Compound, Space group, System, Method, Remark, Result, observed
triclinic CuY3Se6, P-1, +3% uniaxial strain along [001], HISS, doubtful, theoretical VBM–CBM gap 0.33 eV, -
trigonal WPbS2Se2, P-3m1, -, r²SCAN+rVV10, -, density 7.535 g/cm3; average nearest-neighbor distance ⟨dNN⟩ 2.610 Å; a-axis length 3.596 Å; c-axis lattice parameter 12.06 Å; Pb-site bond length averaged over the 6 nearest neighbours 2.636 Å, -
Cu2B2SSe3, P1, -, r²SCAN, -, electron effective mass m* 0.43 mₑ, -
triclinic ordered Al0.5Ga0.5PTe2Se2, P1, "+1% uniaxial strain along [100], other dimensions held", GGA-PBEsol, -, hole effective mass (harmonic mean over directions) 0.339 mₑ; ΔE vs. the undeformed cell 0.543 meV/atom; applied uniaxial stress (σ > 0 for tension) 0.664 GPa, -
monoclinic BiSn2Cu, P2_1/m, -, r²SCAN, doubtful: it includes the strain energy of another functional's geometry, E_f 0.22 eV/atom, -
BaP, P-6m2, -, WC, -, theoretical minimum vertical band gap 0.596 eV, -
trigonal ordered Ba0.5Sr0.5Co2O4, P-31m, -, GGA-PBEsol, not the ground state, density of states N(E) averaged over approximately EF ± 0.4 eV 0.748 states/eV per atom; electron spin polarization in an energy window around EF -1.30 %; largest atomic spin magnetic moment 1.190 μB, -
monoclinic ordered CsCuCdSe1.5S0.5, Cm, "+2.25% uniaxial strain along [100], other dimensions held", HSE, -, electron effective mass m* 0.28 mₑ, -
rhombohedral ZnSe, R-3m, -, B3LYP, -, theoretical minimum vertical band gap 3.069 eV, "ZnSe (sphalerite, F-43m): band gap = 2.58 eV (at Γ)"
rhombohedral VZr4C3N2, R-3m, -, PBEsol+DMFT, -, highest long-lived on-site d-electron moment in the paramagnetic (PM) phase 0.138 μB; instantaneous d-shell moment (maximum over sites) 1.744 μB; quasiparticle mass renormalisation 1.092, -
rhombohedral BiCd2SbO6, R-3, -, DFT-LDA, -, hole effective mass (harmonic mean over directions) 1.342 mₑ, -
monoclinic Co2Fe2Cr3, Cm, -, PET-OMat-S (machine-learned potential), -, E_f 0.11 eV/atom, -
orthorhombic Mn2TiB4, Immm, -, PET-OMat-S (machine-learned potential), -, K0 264 GPa, -
cubic PbNiMgLi, F-43m, -, MACE-MPA-0 (machine-learned potential), -, K0 60 GPa, -
orthorhombic PbCl2, -, -, PET-OMAD-S (machine-learned potential), -, average volume per atom 25.6 A^3/atom, volume = 25.91 Å³/atom (diffraction)
Ga2CS, P-4m2, -, AM05, -, theoretical minimum vertical band gap 1.828 eV, -